Simulation summary

## LaY2MgAu4 (R-3m)
r2SCAN results
average volume per atom: 23.2 Å3/atom

## NpMgRbBr6 (P-31c, No. 163)
r2SCAN+U results
average volume per atom: 38.2 Å3/atom

## MgZn3 (R-3m)
r2SCAN results
average volume per atom: 15.9 Å3/atom

## PdBaGe2 (Pmmn, No. 59)
r2SCAN results
average volume per atom: 24.2 Å3/atom

## Co4Gd3Ge13 (Pm-3n, No. 223)
r2SCAN results
average volume per atom: 16.8 Å3/atom

## Pd5LaSrGe2 (P4/mmm, No. 123)
r2SCAN results
average volume per atom: 19.3 Å3/atom

## MoNb4Co2Se12 (C2/m, No. 12)
r2SCAN+rVV10 results
average volume per atom: 21.4 Å3/atom

## Ta4LaO12 (Im-3m, No. 229)
r2SCAN results
average volume per atom: 14.4 Å3/atom

## InAgSbSe4 (Imma, No. 74)
r2SCAN+rVV10 results
average volume per atom: 26.2 Å3/atom

## Ni2ScCaSi4 (Amm2, No. 38)
r2SCAN results
average volume per atom: 15.7 Å3/atom

## Tb (P63/mmc)
r2SCAN results
average volume per atom: 32.3 Å3/atom
lab value: Tb (Im-3m): volume 32.48 Å³/atom (diffraction)

## HgFr2Te2 (C2/m, No. 12)
r2SCAN+rVV10 results
average volume per atom: 48.5 Å3/atom

## Cu6Pt5Ni (Immm, No. 71)
r2SCAN results
average volume per atom: 13.2 Å3/atom

## La3PN5 (I4/mcm, No. 140)
r2SCAN results
average volume per atom: 14.4 Å3/atom

## ordered Ba0.5Ca2.5As2 (C2/m, No. 12)
r2SCAN+rVV10 results
average volume per atom: 30.7 Å3/atom

## InAc2TlO6 (P21/c, No. 14)
r2SCAN results
average volume per atom: 15.3 Å3/atom